| Crystal | Symmetry | Case | Method | Remark | Calculated smallest direct gap [eV] | measured |
|---|---|---|---|---|---|---|
| In₃GaH₁₂ | R3̄m | - | DFT (PBEsol) | - | 1.800 | - |
| Na₂MgGeO₄ | Pmm2 | cell parameters taken from Na₂CdGeO₄ | r²SCAN0 | - | 2.460 | - |
| PbSnO₂ | P4mm | -2% axial strain in the [001] direction | HSE06@PBE | - | 2.286 | - |
| TiO2(B) | C2/m | at 6 GPa | hybrid DFT (HSE06) | - | 4.619 | TiO2 (anatase, I41/amd) at ambient pressure: smallest direct gap = 3.98 eV (experiment quoted from earlier work) |
| LiKTa₂O₆ | R3 | - | HSE03 | - | 3.810 | - |
| MgSnN₂ | P3m1 | - | DFT (r2SCAN) | doubtful: the gap is so narrow that the bands may be crossed or inverted | 0.032 | MgSnN2 (alloy, Fm-3m): band gap = 2.3 eV |
| CdZnSeTe | P3m1 | - | HSE03 | - | 0.652 | - |
| K₄Ag₂AsBi | Amm2 | - | HSE06@PBE | - | 1.827 | - |
| GeSn3S5Se3 | Pm | +1.6% biaxial strain in the (001) plane, other dimensions held | PBE0@PBE | - | 1.896 | - |
| WSe₂ | - | ultrathin sheet, cell parameters taken from WS₂ | DFT (PBEsol) | - | 2.100 | - |
| Zn2SSe | P3m1 | - | DFT (PBEsol) | - | 1.381 | - |
| NaF | Fm3̄m | cell parameters taken from AgF | revPBE+SOC | - | 5.806 | unstrained NaF (Fm-3m): band gap = 11.5 eV |